Calculated properties

Formula; Symmetry; Case; Theory; Remark; Result; measured
SnGeSe2; -; isolated sheet; PBEsol; without LO-TO splitting; highest Γ-point phonon frequency 224 cm⁻¹; -
h-YFeO3; P63/mmc; biaxial ε∥ = +3%, (0001) plane; r²SCAN; not the ground state; mean atomic volume 12.9 Å³ per atom; unstrained YFeO3 (Pnma): volume 11.19 Å³/atom (diffraction)
KNa4AuSb2; R-3m; -; PBEsol+SOC; doubtful: it includes the strain energy of another functional's geometry; formation energy -0.43 eV per atom; -
BiSbTe3; Cc; -; PET-OMAD-S (machine-learned potential); -; mean atomic volume 31.9 Å³ per atom; -
InBiS2; P-6m2; -; AM05; -; "density of states N(E) averaged over approximately EF ± 0.2 eV 0.221 states/eV per atom; mean Fermi velocity ⟨vF⟩ 3.943 10⁵ m/s"; -
HfZrN2; P-3m1; P-3m1 configuration, 25% heteroatomic pairs; PBE; -; "density of states N(E) averaged over approximately EF ± 0.4 eV 0.267 states/eV per atom; E − E(P3m1 ordering) 0.674 meV/atom"; -
WSSe; P-3m1; biaxial ε∥ = -1.2%, (0001) plane; PBE+D3(BJ); -; strain perpendicular to the (0001) plane 0.443 %; -
L21 FeCo2In; -; under 9 GPa pressure; PBEsol; -; lowest Γ-point phonon frequency excluding acoustic modes (imaginary reported as negative) 199.2 cm⁻¹; -
GeSi3; Cm; -; GFN1-xTB (tight binding); -; mean atomic volume 24.2 Å³ per atom; -
SiGe; P3m1; uniaxial strain ∥ [1-100]: +1%; PET-OMat-S+D3(BJ) (machine-learned potential); -; "total energy per atom referenced to zero strain 0.930 meV/atom; σ (uniaxial, tension positive) 1.367 GPa"; -
In6Se7; P21/m; uniaxial strain ∥ [100]: -2%; r²SCAN; -; "maximum distance from Se to its first-shell neighbors 3.159 Å; average transverse strain 0.621 %"; -
VMnAg5; Cm; under +3.38% shear between [010] and [001]; PBE; not the ground state; total magnetic moment per atom 0.97 μB per atom; -